First-principles data

Hf2S3Se (Pm), sheet, 3 layers by r²SCAN+D3(BJ) => computed lowest direct bandgap 1.259 eV
α-ZrI2, 2D slab, thickness of 2 layers by r2SCAN meta-GGA => computed lowest direct bandgap 0.556 eV [experimental value: bulk ZrI2 (α (β-MoTe2 type), P21/m): band gap = 0.1 eV (approximate, electrical)]
KNa2Sb (Fm-3m), (110) slab, 5.4 Å thick film by HSE06 hybrid DFT => computed lowest direct bandgap 0.788 eV [experimental value: KNa2Sb (cubic, Fm-3m): band gap = 1.0 eV (p-type photocathode)]
Cd2SnGeAs4 (I-42m), (100) slab, 5.9 Å thick film by DFT-LDA => computed lowest direct bandgap 0.474 eV
Hg2ZnS3 (Cmc21), (100) slab, 6.0 Å thick film by HISS => computed lowest direct bandgap 2.925 eV
LaSO (Cmce), (110) slab, 10.7 Å thick film by r²SCAN+D4 => computed lowest direct bandgap 2.336 eV
LiLuSTe (P3m1), (11-20) slab, 10.2 Å thick film by HISS+SOC => computed lowest direct bandgap 3.006 eV
CsKCd2Sb2 (P-3m1), (11-20) slab, 7.2 Å thick film by r2SCAN meta-GGA => computed lowest direct bandgap 0.764 eV
YO2 (C2/m), (010) slab, 9.3 Å thick film by HSE06 hybrid DFT => computed lowest direct bandgap 3.866 eV
Cd2HgSSe2 (Cmc21), (010) slab, 7.4 Å thick film by HSE06 hybrid DFT => computed lowest direct bandgap 1.963 eV
Sn2SSe3 (Cm) by HSE06+D3 => computed lowest direct bandgap 1.710 eV
Ag2InBS4 (I-4) by HISS => computed lowest direct bandgap 2.931 eV
WO2F2 (Cc), 2D slab, 1L by HSE06 hybrid DFT => computed lowest direct bandgap 4.614 eV
BaScAuS3 (Cmcm), (110) slab, 7.6 Å thick film by HISS => computed lowest direct bandgap 3.135 eV
β-TaNO, (110) slab, 10.5 Å thick film by HLE17 => computed lowest direct bandgap 2.005 eV [experimental value: bulk TaNO (P21/c): smallest direct gap = 2.67 eV (powder, optical)]
In2AlBSb4 (Cm), (010) slab, 8.6 Å thick film by DFT (PBEsol) => computed lowest direct bandgap 0.647 eV
CuBSSe (Cc), (010) slab, 10.8 Å thick film by HISS => computed lowest direct bandgap 2.804 eV
CdHgZn3Te5 (Cm) by r2SCAN meta-GGA => computed lowest direct bandgap 1.019 eV
Ca2SF2 (P-3m1), (10-11) slab, 9.0 Å thick film by DFT-LDA => computed lowest direct bandgap 1.091 eV
BaSr5O6 (C2/m) by DFT (PBEsol) => computed lowest direct bandgap 2.863 eV
RbI3 (Pnma) by HISS => computed lowest direct bandgap 3.280 eV
PbAt2 (P63mc) by HISS+SOC => computed lowest direct bandgap 0.823 eV, hole effective mass (harmonic mean over directions) 0.178 m₀
La2Zr2O5Te2 (I4/mmm), (101) slab, 12.2 Å thick film by HISS => computed lowest direct bandgap 1.682 eV
Tl3SeF (P21/m), (010) slab, 8.4 Å thick film by DFT (PBEsol) => computed lowest direct bandgap 1.546 eV